Computed values

- monoclinic GaAl3N4 (Pm): HSE06+D3 calculated least direct gap 5.15 eV, calculated band gap with spin-orbit coupling 5.15 eV, density 4.13 g/cm³, energy above competing phases 5 meV/atom; vs measured: Al0.75Ga0.25N (alloy, wurtzite, P63mc): band gap = 5.25 eV (film, 300 K, deep-UV photoluminescence)
- tetragonal AgCuHgGeS4 (I-4): DFT-HSE06 calculated least direct gap 1.04 eV